DFT results

CuHfNSe (R-3m, #166) / HSE / cell volume per atom 15 Å3/atom
Cu2In2O5 (Pna21, #33) / HSE / cell volume per atom 12 Å3/atom; vs expt.: volume 11.85 Å³/atom (diffraction)
Cs9AsTe3 (Pm-3m, #221) / r2SCAN+rVV10 / cell volume per atom 52 Å3/atom
Ta2Si3As (Pmma, #51) / r²SCAN / cell volume per atom 17 Å3/atom